With OFR2, we obtain for Ba₂ZnO₂Br₂ (space group C2/m) a V/N of 24 Å^3/atom.
With HSE12s, we obtain for In (space group R3̄m) a V/N of 33 Å^3/atom. Measurements on In (I4/mmm) find a volume of 26.14 Å³/atom (diffraction).
Calculations on Mo₃N (space group P6₃22) with r2SCAN+SOC yield a V/N of 13 Å^3/atom.
Calculations on V₃TiRh₂ (space group P4mm) with LDA yield a V/N of 13 Å^3/atom.
Calculations on CsTlIn₂Br₄ (space group P2/m) with AM05 yield a V/N of 39 Å^3/atom.
Calculations on MnSb2 (space group I4/mcm) with r2SCAN yield a V/N of 22 Å^3/atom.
Calculations on TiGeO4 (space group I-4m2) with PET-OMat-S (machine-learned potential) yield a V/N of 11 Å^3/atom.
With r2SCAN+SOC, we obtain for TiTaMnNi (space group F4̄3m) (-0.5% (001) biaxial strain) a V/N of 14 Å^3/atom.